{"compound": "cubic barium zirconium lead oxide (Ba2ZrPbO6)", "space_group": "#225", "system": "biaxial ε_∥ = +2%, (111) plane", "method": "HSE06@PBE", "calculated lowest direct bandgap [eV]": 3.799}
{"compound": "orthorhombic HfGeTi2O8", "space_group": "#25", "method": "PBE+rVV10L", "calculated lowest direct bandgap [eV]": 2.274}
{"compound": "α-germanium telluride", "space_group": "#160", "method": "DFT (r2SCAN)", "calculated lowest direct bandgap [eV]": 0.941}
{"compound": "rhombohedral cadmium zinc oxide (Cd2Zn5O7)", "space_group": "#160", "method": "mBJ", "calculated lowest direct bandgap [eV]": 1.633}
{"compound": "orthorhombic tantalum pentoxide (Ta2O5)", "space_group": "#65", "system": "+0.8% [100] uniaxial strain", "method": "DFT (PBEsol)", "calculated lowest direct bandgap [eV]": 2.699, "measured": "unstrained Ta2O5 (Amm2): band gap = 4.0 eV (powder, diffuse reflectance)"}
{"compound": "tetragonal sodium niobate", "space_group": "#127", "system": "(110) plane strained biaxially by +2%, remaining dimensions unchanged", "method": "HSE06@PBE", "calculated lowest direct bandgap [eV]": 3.620, "measured": "unstrained NaNbO3 (Pbcm): smallest direct gap = 4.45 eV (295 K, spectroscopic ellipsometry)"}
{"compound": "monoclinic mercury zinc sulfide (HgZnS2)", "space_group": "#3", "system": "-2.4% [001] uniaxial strain", "method": "DFT (PBE)", "calculated lowest direct bandgap [eV]": 0.788}
{"compound": "Ba2CaHf3O9", "space_group": "Amm2", "method": "HSE06@PBE", "calculated lowest direct bandgap [eV]": 5.681}
{"compound": "zincblende zinc telluride", "system": "biaxial ε_∥ = -3%, (110) plane", "method": "PBEsol+D3(BJ)", "calculated lowest direct bandgap [eV]": 1.388, "measured": "unstrained ZnTe (zincblende, F-43m): band gap = 2.28 eV (300 K)"}
{"compound": "InSbTe2Se", "system": "sheet, on the lattice of BiSbTe2Se", "method": "r2SCAN+D3(BJ)-ATM", "calculated lowest direct bandgap [eV]": 1.028}
{"compound": "tetragonal tin silicide (SnSi9)", "space_group": "#119", "system": "+1% [001] uniaxial strain", "method": "PBE0", "calculated lowest direct bandgap [eV]": 1.547}
{"compound": "HfZrTiGeO8", "space_group": "I-4", "system": "+0.75% uniaxial strain along [001]", "method": "DFT (PBEsol)", "calculated lowest direct bandgap [eV]": 3.472}